DFT results

With HSE06 hybrid DFT, we obtain for MgCdS2 (P3m1) (at 2 GPa) a calculated E$_g$^dir of 3.318 eV.
With rigid-ion Morse (force field), we obtain for TiSiO$_4$ (titanium orthosilicate) (P2, No. 3) (+1% biaxial strain in the (010) plane) a strain energy per atom of 0.622 meV/atom and an average of the two in-plane principal stresses (tension taken as positive) of 0.639 GPa.
With HSE06@PBE, we obtain for paraelectric lithium niobate (R$\bar{3}$c, No. 167) (at 9 GPa) a calculated E$_g$^dir of 4.721 eV. Experimentally, LiNbO3 (R3c) at ambient pressure has a smallest direct gap of 4.12 eV (optical absorption).
With MACE-MPA-0 (machine-learned potential), we obtain for Ni$_2$GeSi (P2$_1$/m, No. 11) (-0.8% biaxial strain in the (100) plane) a volume of 13 Å3/atom.
With r2SCAN meta-GGA, we obtain for MnS$_2$ (manganese disulfide) (Pnnm, No. 58) (-0.75% uniaxial strain along [100]) a density of states N(E) averaged over approximately E$_F$ ± 0.2 eV of 0.206 states/eV per atom and a highest spin moment of any atom of 1.444 μ_B. In the lab, unstrained MnS2 (Pa-3) shows an ordered moment of 5 μB (for Mn, 4.2 K).
Calculations on SnSi$_2$ (I$\bar{4}$m2, No. 119) with DFT-LDA yield a volume of 24 Å3/atom.
Calculations on MgCdPb2O4 (Pm) with HSE06@PBE yield a calculated bandgap of 3.0 eV.
Calculations on InGa2AlO6 (R3) (+0.5% uniaxial strain along [1-100]) with r2SCAN meta-GGA yield an a-axis length of 5.087 Å, a unit-cell parameter c of 13.63 Å, a crystal density of 6.174 g/cm^3, an average nearest-neighbor distance ⟨d$_{NN}$⟩ of 1.935 Å, a minimum first-shell distance around O of 1.907 Å and a longest O bond length in the first coordination shell of 2.275 Å.